Simulation summary

Experiment gives unstrained CO2 (Pa-3) a volume of 14.82 Å³/atom (150 K, diffraction). With r²SCAN+D3(BJ), we obtain for orthorhombic CO2 in Pbcn, No. 60 (-0.75% biaxial strain in the (100) plane) a volume of 14.1 Å³/atom.
With PET-OMat-S (machine-learned potential), we obtain for orthorhombic Ag2Au9Cu in Cmmm, No. 65 (at 4 GPa) a volume of 16.9 Å³/atom.
With DFT-PBEsol, we obtain for InGaP2 in P3m1 (+0.75% biaxial strain in the (0001) plane) a volume of 23.0 Å³/atom.
Calculations on trigonal CeMgNi2P2 in P-3m1, No. 164 with DFT-PBEsol yield a volume of 15.1 Å³/atom.